DFT results

ZnCdC2O6 [R32], 2 + 2 superlattice
functional: DFT (PBEsol)
calculated density: 4.774 g/cm^3
mean NN distance: 1.470 Å
a: 4.790 Å
unit cell dimension c: 31.27 Å
average distance d_avg from Cd to the 6 nearest atoms: 2.289 Å
average distance d_avg from Zn to the 6 nearest atoms: 2.113 Å

MoSTe, two-dimensional crystal, bilayer, parallel stacking, S above a hollow site
functional: optB88-vdW
calculated VBM–CBM gap: 0.00 eV

PbPt₃SSnTe [R3m, #160], m/n superlattice, m = 1, n = 1
functional: WC
calculated VBM–CBM gap: 0.00 eV

S₄SnV [P2/m, #10]
functional: r2SCAN meta-GGA
net spin moment: 0.16 μ_B/atom

MoS₄Ti [P6̄m2, #187]
functional: rev-vdW-DF2
heat of formation: -1.17 eV atom⁻¹

MoWGe2Si2 [P4mm], 1 + 1 superlattice
functional: DFT-LDA
calculated density: 9.577 g/cm^3
mean NN distance: 2.608 Å
a: 3.236 Å
unit cell dimension c: 7.966 Å
average distance d_avg from W to the 10 nearest atoms: 2.646 Å
average distance d_avg from Mo to the 10 nearest atoms: 2.639 Å

GaInS₂, two-dimensional crystal
functional: DFT-LDA
remark: doubtful
ionization potential: 6.26 eV

KGeSb [P63mc]
functional: TPSS
volume per atom: 31.8 Å³/atom

GaInTe₂, two-dimensional crystal, bilayer, one layer rotated by 180°, Te directly above Te
functional: PBE+D3(BJ)
calculated VBM–CBM gap: 1.07 eV

S₂Se₂SnTi [P3m1, #156], m/n superlattice, m = 2, n = 2
functional: GLLB-SC
electron effective mass: 0.76 mₑ

BiGeS₄Sb, two-dimensional crystal, bilayer, 180° twist, S on top of Ge
functional: HSE03
remark: doubtful: the step to a band edge, which was taken from another method's bands, may not hold here
work function Φ: 6.51 eV

CaCl2-type Br₂Ca
functional: DFT-LDA
volume per atom: 30.3 Å³/atom
measured: volume 32.74 Å³/atom (diffraction)

PtSSeSnTe₂ [P3m1, #156], m/n superlattice, m = 2, n = 2
functional: r2SCAN meta-GGA
remark: doubtful: it includes the strain energy of another functional's geometry
heat of formation: -0.28 eV atom⁻¹

In2IBr [Amm2], 1 + 1 superlattice
functional: DFT (PBEsol)
hole eff. mass (directional harmonic avg.): 0.218 mₑ
Hill-averaged shear modulus G_H: 9.70 GPa
E_Hill: 25.15 GPa
largest normal-mode wavenumber at the simulation cell's Brillouin-zone center: 95.36 cm-1
ν_VRH: 0.296
polycrystalline longitudinal sound velocity: 2.455 km/s

RbLiS [P4/nmm]
functional: r2SCAN meta-GGA
calculated density: 2.934 g/cm^3
mean NN distance: 2.801 Å
a: 4.409 Å
unit cell dimension c: 7.247 Å
average distance d_avg from S to the 4 nearest atoms: 2.544 Å
measured: a = 4.424 Å (X-ray diffraction)

GeSiVZr [Pmm2, #25]
functional: rVV10
average DOS within approximately ±0.4 eV of the Fermi level: 0.807 states/eV per atom

Co₂FeNi [P4/mmm, #123]
functional: MACE-MPA-0 (machine-learned potential)
heat of formation: -0.01 eV atom⁻¹

BiSbSeTe₂, two-dimensional crystal, bilayer, parallel stacking, Te over Se
functional: r²SCAN+D3(BJ)
remark: doubtful
ionization potential: 5.06 eV

fcc Ti
functional: DFT (PBE)
average DOS within approximately ±0.4 eV of the Fermi level: 1.614 states/eV per atom
direction-averaged ω_p: 6.040 eV
ρ × λ (directional average): 5.273 10⁻¹⁶ Ω m²
measured: Ti (P63/mmc): plasma energy 2.52 eV (Drude fit by eye to infrared optical constants)

BrCsI₂Sn perovskite [P4/mmm, #123]
functional: DFT (PBEsol)
heat of formation: -1.18 eV atom⁻¹

Ge₂HfSi₂Ti [P2, #3], m/n superlattice, m = 2, n = 2
functional: revPBE
heat of formation: -0.42 eV atom⁻¹

CaH₄Sr [P4/nmm, #129], m/n superlattice, m = 2, n = 2
functional: PBE+D3(BJ)
hole eff. mass (directional harmonic avg.): 0.298 mₑ
Hill-averaged shear modulus G_H: 28.56 GPa
E_Hill: 69.68 GPa
ν_VRH: 0.220
polycrystalline longitudinal sound velocity: 5.628 km/s
transverse acoustic velocity v_T in polycrystalline form: 3.373 km/s

PtSSe, two-dimensional crystal, bilayer, one layer rotated by 180°, Se directly above Se
functional: HSE06 hybrid DFT
remark: doubtful
EA: 5.09 eV

Au3CuSb4 [P2/m]
functional: PBE+D3(BJ)
volume per atom: 22.2 Å³/atom

MoNbSe₄ [P6̄m2, #187]
functional: DFT (PBEsol)
average DOS within approximately ±0.4 eV of the Fermi level: 0.391 states/eV per atom

GeO₈Si₂Sn [Pm, #6], m/n superlattice, m = 1, n = 1
functional: MACE-MPA-0+D3(BJ) (machine-learned potential)
Hill-averaged shear modulus G_H: 144.8 GPa
E_Hill: 361.7 GPa
largest normal-mode wavenumber at the simulation cell's Brillouin-zone center: 877.3 cm-1

CoFe₂Ni₂ [P4/n, #85], m/n superlattice, m = 2, n = 2
functional: WC
net spin moment: 1.61 μ_B/atom

hexagonal NiSe [P63/mmc]
functional: DFT (PBE)
calculated density: 7.379 g/cm^3
mean NN distance: 2.504 Å
a: 3.702 Å
unit cell dimension c: 5.220 Å
average distance d_avg from Se to the 6 nearest atoms: 2.504 Å
measured: density 7.2 g/cm³ (hexagonal, 298 K), a = 3.66, c = 5.36 Å (NiAs type)

Ag₂Ga₂SSeTe₂ [P3m1, #156], m/n superlattice, m = 2, n = 2
functional: DFT (PBEsol)
calculated VBM–CBM gap: 0.00 eV

Cu₃Ga [P6₃/mmc, #194]
functional: DFT (PBE)
volume per atom: 12.8 Å³/atom

AlAs₂Ga₂InN₂ [Pc, #7], m/n superlattice, m = 2, n = 2
functional: PBE+D3+SOC
average DOS within approximately ±0.4 eV of the Fermi level: 0.135 states/eV per atom

S₂V, two-dimensional crystal, bilayer, 180° twist, S on top of V
functional: DFT (PBEsol)
net spin moment: 0.20 μ_B/atom